DFT results

With r²SCAN, we obtain for BeCd2S2Se (P3m1) an electron effective mass of 0.18 m_e. Calculations on V2TaNbO8 (C2/m) (under uniaxial strain of +1.5% in the [100] direction) with MACE-MPA-0 (machine-learned potential) yield a volume of 11.6 Å³/atom. With GGA-PBEsol, we obtain for bismuth dioxide (P4_2/mnm) (relaxed from Imma) a volume of 15.4 Å³/atom. Measurements on BiO2 (P21/m) find a volume of 23.80 Å³/atom (298 K, diffraction). Calculations on zinc silicon nitride (P-6m2) with PBE+D3(BJ) yield a lattice constant a of 3.140 Å, a lattice constant c of 5.402 Å, a density of 4.374 g/cm³ and a mean distance to the nearest neighbour of 1.813 Å. Calculations on MgZnO2 (R3m) ((0001) in-plane biaxial strain of -0.8%) with GGA-PBE yield a lattice constant a of 3.244 Å, a lattice constant c of 15.99 Å, a density of 4.158 g/cm³, a mean distance to the nearest neighbour of 1.985 Å, a shortest distance from O to its first shell of neighbours of 1.976 Å and a longest distance from O to its first shell of neighbours of 2.005 Å. Calculations on KAs2 (Fd-3m) with LAK (remark: doubtful) yield a formation energy of -0.07 eV/atom. In the lab, KAs2 (phase not stated) shows a formation enthalpy of -127.2 kJ/mol (298 K). Calculations on BaCa2Bi2 (P-3m1) with GGA-PBE yield an electron effective mass of 0.48 m_e. With PET-OMat-S (machine-learned potential), we obtain for MnRhPdSn (F-43m) (P = 15 GPa) a volume of 14.7 Å³/atom. Calculations on WTiO4 (Cmmm) with PET-MAD-S 1.6 (machine-learned potential) yield a volume of 10.8 Å³/atom. With HSEsol, we obtain for CoCl2 (P-3m1) a magnetic moment of 1.00 μB/atom. With GGA-PBE, we obtain for Zr3Co2Al (Fd-3m) a magnetic moment of 0.00 μB/atom. With revPBE+D3, we obtain for CdPTe3 (C2/m) a computed band gap of 0.36 eV. Calculations on B3 aluminum phosphide (under uniaxial strain of +1.5% in the [001] direction) with GGA-PBE yield a lowest optical phonon at the zone centre (negative if imaginary) of 422.9 cm⁻¹, a mean electronic relative permittivity of 8.158, a long-wavelength refractive index (mean over directions) of 2.856 and a birefringence (extraordinary less ordinary index) of 0.019. Experimentally, unstrained AlP (F-43m) has an electronic permittivity of 7.54. Experimentally, unstrained AlP (zincblende, F-43m) has a refractive index of 3 (300 K). With GGA-PBEsol, we obtain for PZT 50/50 (Pmm2) ((010) in-plane biaxial strain of +0.5%) a lattice constant a of 4.028 Å, a lattice constant b of 7.906 Å, a lattice constant c of 4.286 Å, a density of 7.901 g/cm³, a mean distance to the nearest neighbour of 2.034 Å and a shortest distance from Pb to its first shell of neighbours of 2.475 Å. Calculations on Li2ScYS4 (C2/m) (constrained to the Li2ScBiS4 lattice) with r²SCAN yield a mean distance to the nearest neighbour of 2.622 Å and a mean distance from the Y site to its 6 nearest neighbours of 2.727 Å. With vdW-DF-C09, we obtain for Ga4As3Sb (Amm2) a computed band gap of 0.00 eV. Experiment gives GaAs0.75Sb0.25 (alloy, F-43m) a band gap of 1.08 eV (film, 300 K, photoemission). Calculations on SnGeSi2O8 (Pmmm) with GGA-PBEsol yield a formation energy of -2.14 eV/atom. With r²SCAN, we obtain for In2Fe3AlO9 (Cmcm) a largest spin moment on one atom of 4.020 μB. Calculations on silver dithionate (P2_1/m) with MACE-MPA-0+D3(BJ) (machine-learned potential) yield a volume of 13.0 Å³/atom. Calculations on Gd2Ni2Cd (P4/mbm) with PBE+U yield a formation energy of -0.38 eV/atom. With GGA-PBEsol, we obtain for MnO2 (P42/mnm) (on the lattice of PtO2) a magnetic moment of 1.00 μB/atom. With PET-OMAD-S+D3(BJ) (machine-learned potential), we obtain for 6H-silicon carbide (P6_3mc) ((0001) in-plane biaxial strain of +1.5%) a volume of 10.4 Å³/atom. Measurements on unstrained SiC (6-layer polytype, P63mc) find a volume of 10.36 Å³/atom (diffraction). Calculations on In2TeS (Ima2) with GGA-PBE yield a longest distance from Te to its first shell of neighbours of 2.841 Å. With SCAN, we obtain for YAlN2 (R-3m) a hole mass (harmonic mean over directions) of 0.471 m_e. With revPBE, we obtain for GaGe3 (Fm-3m) (remark: doubtful: it includes the strain energy of another functional's geometry) a formation energy of 0.28 eV/atom. Calculations on TaTi3Si4 (Pmmm) ((001) in-plane biaxial strain of +4.5%) with PET-MAD-S 1.6 (machine-learned potential) yield a volume of 15.6 Å³/atom. Calculations on AgYSi2O6 (P4/mmm) (P = 4 GPa) with PET-OMat-S (machine-learned potential) yield a bulk modulus of 242 GPa. With PBEsol+D3(BJ), we obtain for CdMgTe2 (P3m1) a volume of 32.5 Å³/atom. With PET-MAD-S 1.6 (machine-learned potential), we obtain for MoP (P63/mmc) (at 10 GPa) a volume of 13.7 Å³/atom. Measurements on MoP (P-6m2) at ambient pressure find a volume of 14.35 Å³/atom (diffraction). With GGA-PBE, we obtain for BaTi3O6 (P4/mmm) (P = 3 GPa) a volume of 11.9 Å³/atom. Calculations on GaB3SbAs3 (R3m) with MACE-MPA-0 (machine-learned potential) yield a volume of 17.1 Å³/atom. With PBEsol+U, we obtain for Cu2CdSnO4 (C2/m) (-1% biaxial strain in the (001) plane) a volume of 13.7 Å³/atom.